Simulation summary

PBEsol run on Sr4Bi3 (I-43d, cubic), uniaxial strain ε = -1.2% along [111] finished: E_strain = 0.512 meV/atom, longitudinal stress in uniaxial tension (+) or compression (−) = -0.361 GPa
PBE0@PBE run on HInO2 (Pmn21, orthorhombic), ε_biax = -1.2% in the (001) plane finished: calculated minimum vertical band gap = 4.096 eV; vs expt.: HInO2 (Pmn21): optical gap 3.7 eV (at an unstated temperature, by diffuse reflectance, on a powder)
PET-OMAD-S (machine-learned potential) run on B4N3Sb (P3m1, trigonal) finished: ΔHf = -0.3 eV/atom
r2SCANh run on Y4Sb2Se3 (P-43m, cubic), fixed Y4Sb2Te3 cell finished: calculated bandgap = 1.0 eV
PBEsol run on TaNbS5 (I4mm, tetragonal) finished: ρ = 3.069 g/cc, average nearest-neighbor distance ⟨dNN⟩ = 2.310 Å, lattice parameter along the a axis = 6.433 Å, lattice constant c = 11.35 Å, mean bond length between the S site and its 2 nearest neighbours = 2.329 Å
rev-vdW-DF2 run on SnGeSe2 (Pmn21), Pm order with 100% unlike pairs finished: cell volume per atom = 25 Å³ per atom
MACE-MPA-0 (machine-learned potential) run on Au4InSb (F-43m, cubic) finished: Hill shear modulus = 8.20 GPa, Young's modulus E in the Hill approximation = 23.84 GPa, C11 = 86.75 GPa, C12 = 83.27 GPa, C44 = 19.77 GPa, Poisson's ratio (Voigt–Reuss–Hill average) = 0.453
revPBE+D3 run on In3PSb2 (Imm2, orthorhombic), under uniaxial strain of +1.5% in the [100] direction, other dimensions fixed finished: E_strain = 1.842 meV/atom, longitudinal stress in uniaxial tension (+) or compression (−) = 1.196 GPa
PET-OMat-S (machine-learned potential) run on Ba2CaOsO6 (Fm-3m, cubic) finished: cell volume per atom = 15 Å³ per atom; vs expt.: volume 14.60 Å³/atom (diffraction)
PET-OMat-S (machine-learned potential) run on K5AgSe3 (P-62m) finished: ΔHf = -0.9 eV/atom
PBEsol run on ZrNbP (Pnma, orthorhombic), ε_biax = -1.2% in the (001) plane finished: longest Nb bond length in the first coordination shell = 2.750 Å, εzz (z normal to the (001) plane) = 0.749 %
AIREBO (force field) run on diamond (carbon), ε_biax = -1.5% in the (111) plane finished: cell volume per atom = 5 Å³ per atom; vs expt.: unstrained C (Fd-3m): volume 5.67 Å³/atom (283 K, diffraction)